Calculations on HfSeS (P-3m1) (-1.5% biaxial strain in the (0001) plane) with PBE+D3(BJ) yield a strain energy E_s of 4.535 meV per atom and a mean in-plane normal stress in the tension-positive convention of -2.121 GPa.
With rigid-ion Morse (force field), we obtain for TiCaSiO5 (C2/c) (+3% biaxial strain in the (100) plane) a strain energy E_s of 19.55 meV per atom and a mean in-plane normal stress in the tension-positive convention of 8.376 GPa.
Calculations on Ti2Ni2P3F3 (R3) with PBEsol (remark: doubtful: it includes the strain energy of another functional's geometry) yield an E_f of -1.31 eV atom⁻¹.
With GLLB-SC, we obtain for SnGeSi2O8 (P3) (+2.4% biaxial strain in the (0001) plane, other dimensions held) (remark: doubtful) a hole effective mass (harmonic mean over directions) of 3.634 m0.
Calculations on rubidium gold selenide (RbAuSe) (Cmcm) (+2.4% biaxial strain in the (100) plane) with PW91 yield a conduction-band effective mass of 0.96 m0.
With r²SCAN+rVV10, we obtain for Ta5TiC6 (Pmmm) (remark: doubtful: it includes the strain energy of another functional's geometry) an E_f of -0.81 eV atom⁻¹.
With rVV10, we obtain for ordered Cd0.5Zn0.5S (P-6m2) (remark: without LO-TO splitting) a highest optical phonon frequency at Γ of 306 1/cm.
Calculations on ordered In0.5Al0.5As (R3m) (at 8 GPa) with GW (G₀W₀@PBEsol) yield a calculated minimum direct band gap of 1.956 eV.
Calculations on scandium aluminum nitride (Sc5AlN6) (C2/m) with PBE yield an a-axis length of 9.924 angstrom, a cell parameter along the b axis of 4.469 angstrom, a lattice constant c of 6.280 angstrom, a D_calc of 4.219 g/cm^3, an average nearest-neighbor distance ⟨d_NN⟩ of 2.187 angstrom and a β (conventional cell) of 108.4 °.
Calculations on FeNiB2 (Pmn21) with WC (remark: doubtful) yield a density of electronic states g(E) within roughly 0.2 eV on either side of the Fermi level of 0.373 states/eV per atom.
Calculations on TlGaBi2 intermetallic (P4/mmm) (+2% biaxial strain in the (001) plane) with optB86b-vdW (remark: doubtful) yield a density of electronic states g(E) within roughly 0.2 eV on either side of the Fermi level of 0.437 states/eV per atom and a Fermi velocity averaged over the Fermi surface of 6.071 10⁵ m/s.
Calculations on MnFeO3 (R3c) with TPSS (remark: not the ground state) yield a net spin moment of 1.53 Bohr magnetons per atom.
With PBE+U, we obtain for scandium iron aluminum oxide (ScFe2Al2O7) (C2/c) a net spin moment of 0.75 Bohr magnetons per atom.
Calculations on TiTaN2 (P4/mmm) (+2% biaxial strain in the (001) plane) with PBEsol yield an a-axis length of 3.108 angstrom, a lattice constant c of 4.259 angstrom, a D_calc of 10.37 g/cm^3, an average nearest-neighbor distance ⟨d_NN⟩ of 2.129 angstrom, a shortest center-to-vertex distance in the Ta coordination polyhedron of 2.129 angstrom and a longest center-to-vertex distance in the Ta coordination polyhedron of 2.198 angstrom.
With PBEsol, we obtain for gold bismuth chloride (Au2BiCl) (R3m) a D_calc of 10.11 g/cm^3, an average nearest-neighbor distance ⟨d_NN⟩ of 2.519 angstrom, an a-axis length of 3.804 angstrom, a lattice constant c of 25.11 angstrom and an average nearest-neighbor distance at the 4-coordinate Bi site of 2.737 angstrom.
Calculations on ReMoS2Se2 (P-6m2) with LDA yield a density of electronic states g(E) within roughly 0.2 eV on either side of the Fermi level of 0.550 states/eV per atom, a spin polarisation near the Fermi level of 1.86 % and a maximum local spin moment of 0.142 Bohr magnetons.
Calculations on La2PdNiGa4 (Amm2) with PET-OMat-S (machine-learned potential) yield an E_f of -0.68 eV atom⁻¹.
Calculations on Mo2S3Te (P3m1) (+1.5% uniaxial strain along [0001], other dimensions held) with GW (G₀W₀@PBE) yield a calculated band gap of 0.90 eV.
Calculations on HgPb2STe2 (P3m1) (on the lattice of Cd2HgSTe2) with r²SCAN0 (remark: doubtful: the step to a band edge, which was taken from another method's bands, may not hold here) yield a calculated minimum direct band gap of 0.969 eV.
Calculations on ordered SnS1.25Se0.75 (Cm) (Cm order with 46% unlike pairs) with PBEsol0 (remark: doubtful: it includes the strain energy of another functional's geometry) yield an energy difference ΔE with respect to the Cm arrangement having 33% dissimilar-atom pairs of -4.598 meV per atom.
With SevenNet-l3i5+D3(BJ) (machine-learned potential), we obtain for TiC3O8 (C2) an E_f of -1.37 eV atom⁻¹.
Measurements on Ga2CdTe4 (I-4) find a volume of 31.32 Å³/atom (diffraction). With MACE-MPA-0 (machine-learned potential), we obtain for defect chalcopyrite Ga2CdTe4 (I-4) a mean atomic volume of 33.8 Å^3/atom.
Calculations on zirconium tantalum carbide (ZrTa2C3) (Cmcm) with PBEsol (remark: doubtful) yield a density of electronic states g(E) within roughly 0.4 eV on either side of the Fermi level of 0.292 states/eV per atom.
With PBE, we obtain for Mn2Cd4Se3Te3 (Pm) (-2.4% biaxial strain in the (001) plane) a mean atomic volume of 30.6 Å^3/atom.